Computed values

Nb3N5 [Cmcm]; PBE; a 3.882 Å; b 10.30 Å; cell length c 10.32 Å; calculated density 5.615 g/cm³; mean NN distance 1.988 Å; closest atom–atom distance 1.935 Å
Al2PAs [Cm], tin at the arsenic position (site 3 of 3), 8.33% Sn; PBEsol; a 20.59 Å; b 3.927 Å; cell length c 6.877 Å; average nearest-neighbor distance at the 4-coordinate dopant site 2.602 Å; ΔV/V (per-atom volumes) 1.078 %
Sc2InN3 [P-3m1]; PBEsol; a 3.222 Å; cell length c 7.779 Å; calculated density 5.860 g/cm³; mean NN distance 2.250 Å; closest atom–atom distance 2.231 Å
TiVCo2Si2 [P2_1/m]; LDA; a 5.912 Å; b 3.573 Å; cell length c 6.711 Å; calculated density 6.393 g/cm³; mean NN distance 2.316 Å; lattice angle β of the conventional cell 90.74 °
C14 YOs2 [P63/mmc], La substituting for Y, 1 in 12; PBEsol; a 5.258 Å; cell length c 8.834 Å; average nearest-neighbor distance at the 16-coordinate dopant site 3.173 Å; ΔV/V (per-atom volumes) 0.600 %
HfTaC2 [P4/mmm], nitrogen at the carbon position (next to 2 Hf and 4 Ta), 12.5% N; r²SCAN; a 3.223 Å; cell length c 4.502 Å; average nearest-neighbor distance at the 6-coordinate dopant site 2.318 Å; ΔV/V (per-atom volumes) -0.183 %
Mo2SSe3 [Pmn21]; r2SCAN+D3(BJ); a 3.268 Å; b 5.657 Å; cell length c 12.87 Å; calculated density 6.436 g/cm³; mean NN distance 2.463 Å; mean spacing of neighbouring layers 6.433 Å
SnGe7 [P3m1]; PBEsol; a 4.084 Å; cell length c 13.47 Å
cubic barium stannate [Pm-3m]; PBEsol; a 4.125 Å; calculated density 7.194 g/cm³; mean NN distance 2.233 Å; average distance d_avg from Ba to the 12 nearest atoms 2.917 Å; vs measured: a = 4.11 Å (cubic), density = 7.238 g/cm³
In2AlGaTe4 [P3m1], silicon at the aluminum position, 1 in 4; r2SCAN+D3(BJ); a 4.195 Å; cell length c 17.53 Å; average nearest-neighbor distance at the 4-coordinate dopant site 2.647 Å; ΔV/V (per-atom volumes) -0.262 %
VSn3O8 [Immm]; r²SCAN; a 6.318 Å; b 6.625 Å; cell length c 6.637 Å; calculated density 6.397 g/cm³; mean NN distance 1.986 Å; average distance d_avg from Sn to the 6 nearest atoms 2.061 Å
BiRuO3 [R3c], phosphorus at the oxygen position, 16.7% P; PBE; a 5.838 Å; cell length c 13.67 Å; average nearest-neighbor distance at the 2-coordinate dopant site 2.226 Å; ΔV/V (per-atom volumes) 12.81 %
diamond (carbon), silicon substitutional, 1 in 54; LDA; a 3.574 Å; average nearest-neighbor distance at the 4-coordinate dopant site 1.719 Å; ΔV/V (per-atom volumes) 3.015 %
HfSnS4 [C2/m]; PBE+D3(BJ); a 23.89 Å; b 3.624 Å; cell length c 6.359 Å; calculated density 5.293 g/cm³; mean NN distance 2.547 Å; lattice angle β of the conventional cell 104.1 °
Li3Pb [Fm-3m]; PBEsol; a 6.609 Å; vs measured: a = 6.687 Å (295 K, X-ray diffraction)
PtNiCu2 [Pmm2]; PBEsol; a 2.624 Å; b 3.584 Å; cell length c 5.163 Å; calculated density 13.03 g/cm³; mean NN distance 2.514 Å; closest atom–atom distance 2.481 Å